r²SCAN predicts that layered lithium cobaltate has a shear modulus μ of 102 GPa and an E of 254 GPa. When it is measured, the shear modulus is 80 GPa (pulse-echo ultrasound) and the Young's modulus is 198 GPa (pulse-echo ultrasound). r²SCAN predicts that LiGaSi2N4 in I-42m has a shear modulus μ of 128 GPa and an E of 317 GPa.